In the lab, NiWO4 (P2/c) at ambient pressure shows an ordered moment of 2.25 μB (single crystal, for Ni, single-crystal neutron diffraction). Within DFT (PBEsol), NiWO4 (P2/c) (at 6 GPa) is found to have a largest spin moment on one atom of 1.485 μB. Ca3PbSe4 (I4/mmm, #139) was studied in r2SCAN meta-GGA, where its volume equals 27.2 Å³ per atom. MgCdZnSnS4 (I-4, #82) was studied in r2SCAN meta-GGA, where its hole mass (harmonic mean over directions) equals 0.723 m_e. Within HSE06 hybrid DFT, PtNi3 (I4/mmm, #139) is found to have a volume of 12.4 Å³ per atom. Within DFT-LDA, MgSnSe2 (C2/m, #12) is found to have a volume of 23.6 Å³ per atom. Hg2Pb3S4Se (I-4m2, #119) was studied in DFT (PBEsol), where its hole mass (harmonic mean over directions) equals 0.602 m_e. Within SevenNet-0 (machine-learned potential), La10Ag8ZnPt (I4/mmm, #139) is found to have a formation energy of -0.37 eV per atom. WRh7 (Fm-3m) was studied in r2SCAN+rVV10, where its density of states within about 0.2 eV of the Fermi level equals 0.871 states/eV per atom. Within DFT (PBEsol), Co3Ni2 (P4/mmm, #123) is found to have a volume of 10.4 Å³ per atom. Within DD-RSH-CAM, Cl (C2/m, #12) is found to have a computed smallest direct gap of 5.101 eV. VSe5 (Cmcm) (spins alternating (001) planes) was studied in rev-vdW-DF2, where its net magnetic moment equals 0.00 μB per atom. Ir12FeCo2 (I4/m, #87) was studied in DFT (PBEsol), where its density of states within about 0.4 eV of the Fermi level equals 1.101 states/eV per atom, its spin polarisation near the Fermi level equals 0.79 % and its largest spin moment on one atom equals 2.319 μB.